Simulation summary

At the BEEF-vdW level, the LiAuS₂ (010) surface (C2/m, no. 12) (12.4 Å thick) shows an ionization potential of 5.1 eV.
According to LDA, Ti5Rh3 (P63/mcm) has a DOS near EF (about ±0.4 eV) of 1.223 states/eV per atom.
According to r2SCAN, Sc_Al (site 1 of 2) in D022 VAl₃ (site fraction 1/27) has a substitution energy E_sub of 0.6 eV.
According to r2SCAN+SOC, neutral Mg_Ga in MgZrGa₂ (P4/mmm, no. 123) (32-atom simulation cell, with respect to the elemental phases) has a formation enthalpy of 0.7 eV.
At the MGGAC level, a film with its surfaces parallel to the (0001) planes of Sc₃Zr (slab thickness of about 8 Å) shows a DOS near EF (about ±0.2 eV) of 1.508 states/eV per atom.
When YSi2 (I41/amd) is measured, a = 4.04, c = 13.42 Å (alpha-ThSi2 type). At the r2SCAN level, ThSi2-type YSi₂ (I4₁/amd, no. 141) shows a cell length a of 3.986 Å and a c-axis lattice parameter of 14.49 Å.
According to HSE06+D3(BJ), a 2D sheet of NbMoS₃Se (Cm, no. 8) (1L nanosheet) (remark: doubtful: this k-mesh is coarse for a metal) has an ionization potential of 6.2 eV.
According to r2SCAN+D3(BJ)-ATM, Nb₂CSe₂ (C2/m, no. 12) has a DOS near EF (about ±0.4 eV) of 0.242 states/eV per atom.
At the PBEsol level, CsRbH₂BrCl₃ (C2, no. 5) shows a harmonic mean of the directional hole effective masses of 1.523 m0, a G_Hill of 5.50 GPa, a VRH Young's modulus of 14.39 GPa, a highest zone-center phonon frequency of the computed cell of 1260 cm-1, a mixing energy relative to CsRbH₂Cl₄ and CsRbH₂Br₄ in the I422 structure of 0.589 meV per atom and a Poisson's ratio (Hill) of 0.309.
At the PBEsol level, the hexagonal USi₂ (112̄0) surface (4.0 Å thick) shows a nearest-neighbor distance averaged over all atoms of 2.546 Å, a film thickness measured between the outermost atomic centers of 2.162 Å and a min. internuclear distance of 2.362 Å.
At the HSE06 level, Mn2SnF6 (P-31m) shows a calculated width of the largest electronic gap close to EF of 4.068 eV, a calculated HOMO-LUMO gap of 4.068 eV and a highest spin magnetic moment among all atomic sites of 4.471 Bohr magnetons.
According to r2SCAN, Ti2NbP (Cmcm) has a Debye temperature from elastic wave velocities of 524.5 K.
At the HSEsol level, the (010) surface of In3Al2P3Sb2 (Cm) (6.3 Å film) shows a calculated minimum direct band gap of 1.157 eV.
According to PBEsol, the HgCd₂ (001) surface (I4/mmm, no. 139) (8.7 Å thick) (remark: doubtful) has a DOS near EF (about ±0.2 eV) of 0.307 states/eV per atom.
At the LDA level, neutral V_Ge (site 2 of 3) in Y₂CuNi₃Ge₄ (P4̄m2, no. 115) (30 atoms/cell) shows a DOS near EF (about ±0.4 eV) of 0.530 states/eV per atom.
According to PBEsol, WPd₃ (Fmmm, no. 69) has an average volume per atom of 15 Å³/atom.
According to r2SCAN, TlTaF₆ (Fm3̄m, no. 225) has a harmonic mean of the directional hole effective masses of 1.019 m0.
According to PET-OMat-S (machine-learned potential), Ba2Cu2CoO2SeS (Cmmm) (remark: doubtful: it relaxed to a cell whose proportions differ from the given one's by over 8%) has a bulk modulus B of 72 GPa.
According to HSE12, the Ba₂CaAg₂S₄ (010) surface (C2/m, no. 12) (6.1 Å thick) has an electron affinity χ of 2.9 eV.
According to r2SCAN, O substituting for B in TiMoB4 (P6/mmm) (1 in 16) has a cell length a of 3.053 Å, a c-axis lattice parameter of 6.543 Å, a mean dopant–neighbour distance over the 3 closest atoms of 1.915 Å and a relative variation of the volume per atom of 2.604 %.
At the r2SCAN level, TaNbC (P3m1) shows a DOS near EF (about ±0.2 eV) of 0.255 states/eV per atom.
At the HSE12s level, the Sc₃Pd₇ (100) surface (C2/m, no. 12) (14.1 Å thick) shows a work function of 3.7 eV.
At the PET-MAD-S 1.6 (machine-learned potential) level, La₂Au₂CuPt₃ (Cm, no. 8) shows a G_Hill of 26.23 GPa, a VRH Young's modulus of 72.67 GPa, a highest zone-center phonon frequency of the computed cell of 186.8 cm-1, a mixing energy relative to LaAuCu₂ and LaAuPt₂ in the Cmcm structure of -42.76 meV per atom, a Poisson's ratio (Hill) of 0.385 and a longitudinal wave velocity of the polycrystalline aggregate of 3.241 km/s.
According to r2SCAN+D3(BJ), the (110) surface of Ta5WMo4 (P4/mmm) (6.8 Å film) (remark: doubtful) has a DOS near EF (about ±0.2 eV) of 0.898 states/eV per atom.
Measurements on undoped LaVO4 (monoclinic monazite, P21/c) find a band gap of 3.5 eV (powder). At the rMS-RPBEl level, Al_V in t-LaVO₄ (site fraction 1/8) shows a calculated width of the largest electronic gap close to EF of 2.823 eV and a calculated HOMO-LUMO gap of 0.000 eV.
According to vdW-DF3-opt2, the MgCd₄Se₅ (010) surface (Cm, no. 8) (8.6 Å thick) (remark: doubtful: it includes the strain energy of another functional's geometry) has a surface energy σ of 0.4 J/m².
According to r2SCAN, neutral V_In in Rb₂LiInF₆ (Fm3̄m, no. 225) (40 atoms/cell) has an avg. 1NN radial relaxation around the defect (+ outward, − inward) of 0.211 Å and a maximum displacement of a host atom from its unrelaxed position of 0.211 Å.
According to LDA, neutral Oᵢ in CrS₂ (R3m, no. 160) (S-rich environment, 48 atoms per supercell) (remark: doubtful: it includes the strain energy of another functional's geometry) has a formation enthalpy of -1.2 eV.
According to PBEsol, La₃FeGa₃Ge₂ (P6̄2m, no. 189) has a ΔEf of -0.6 eV/atom.
At the r2SCAN level, the (010) surface of GeSiO4 (Cmmm) (12.3 Å film) shows an electron affinity χ of 5.0 eV.
At the HSE06 level, Cl_O (4-fold site) in BaCaCuBiO₅ (P4mm, no. 99) (site fraction 1/20) (remark: doubtful) shows a net μ_spin per cell of 0.498 Bohr magnetons and a highest spin magnetic moment among all atomic sites of 0.676 Bohr magnetons.
At the GW (G₀W₀@r2SCAN) level, Y₄Zn₂Ge₂AsN₇ (P1, no. 1) (intermediate pair configuration) (remark: doubtful: the cells may differ in a second way, such as a distortion that only some of them made, so their differences needn't come from the stated change) shows a calculated width of the largest electronic gap close to EF of 1.891 eV and a calculated HOMO-LUMO gap of 1.891 eV.